DFT results

| crystal | symmetry | case | method | remark | result | expt. |
|---|---|---|---|---|---|---|
| cadmium titanium chloride (CdTiCl₆) | - | 2D sheet, +1.6% biaxial strain in its plane | hybrid DFT (HSE06) | - | CBM depth below vacuum 5.40 eV | - |
| MnBiSbTe4 | - | sheet, +1.2% biaxial strain in its plane | r²SCAN+rVV10 | - | magnetization M 0.71 μ_B/atom | - |
| Pb₄Mg₄S₇Se | Cm, No. 8 | +1% biaxial strain in the (100) plane | WC | - | harmonic mean of the directional hole effective masses 0.420 m_0 | - |
| Cd4SnSiO8 | I-4 | +1.5% uniaxial strain along [001], other dimensions held | DFT (r2SCAN) | - | theoretical minimum direct band gap 1.531 eV | - |
| orthorhombic rubidium dihydrogen phosphate | - | - | MACE-MPA-0 (machine-learned potential) | - | atomic volume 13.9 Å3/atom | volume 13.04 Å³/atom (diffraction) |
| indium fluoride | R3̄c, No. 167 | - | optB88-vdW | - | single-crystal elastic constant C33 83.19 GPa; single-crystal elastic constant C44 37.24 GPa; Poisson's ratio (Voigt–Reuss–Hill average) 0.314; longitudinal wave velocity of the polycrystalline aggregate 4.055 km s⁻¹; polycrystalline shear wave velocity 2.111 km s⁻¹; Debye temperature ΘD from the average sound velocity 292.8 K | - |
| magnesium cadmium tin oxide (MgCdSn₂O₆) | R3, No. 146 | at 4 GPa | DFT (PBE) | - | a 5.418 Å; c 14.42 Å; volumetric mass density 6.390 g/cc; mean NN distance 2.077 Å; shortest Cd–neighbor distance in the first coordination shell 2.210 Å; largest Cd–ligand distance in the first coordination shell 2.495 Å | - |
| AlB₃N₄ | Imm2, No. 44 | - | rev-vdW-DF2 | - | theoretical band-gap energy 2.73 eV | - |
| paraelectric strontium bismuth tantalate | I4/mmm, No. 139 | -3% biaxial strain in the (001) plane, other dimensions held | DFT (r2SCAN) | - | electron effective mass 0.43 m_0 | - |
| BiSbSe3 | C2/m | - | r²SCAN+rVV10 | doubtful: it includes the strain energy of another functional's geometry | ΔEf -0.32 eV atom⁻¹ | - |
| NiFe2 | C2/m | - | DFT (PBEsol) | - | average of the 12 shortest interatomic distances from the Ni site 2.452 Å | - |
| copper indium aluminum oxide (Cu₃In₂AlO₆) | C2/m, No. 12 | +1.5% uniaxial strain along [001] | DFT (PBE) | - | electron effective mass 0.50 m_0 | - |
| aluminum thiophosphate | I222, No. 23 | +1.6% biaxial strain in the (001) plane | r²SCAN+D3(BJ) | - | strain energy per atom 2.299 meV/atom; mean biaxial stress (tension positive) 0.983 GPa | - |
| ZrTi6N7 | R-3m | +1.5% uniaxial strain along [1-100] | PET-OMAD-S (machine-learned potential) | - | strain energy per atom 2.414 meV/atom; uniaxial tensile stress (negative in compression) 5.199 GPa | - |
| ruthenium palladium germanide (RuPdGe) | P4/nmm, No. 129 | - | DFT (PBEsol) | - | atomic volume 15.0 Å3/atom | - |
| indium(III) oxide | P3₁21, No. 152 | -0.5% biaxial strain in the (11-20) plane | DFT (r2SCAN) | - | atomic volume 12.2 Å3/atom | unstrained In2O3 (R-3c): volume 12.61 Å³/atom (diffraction) |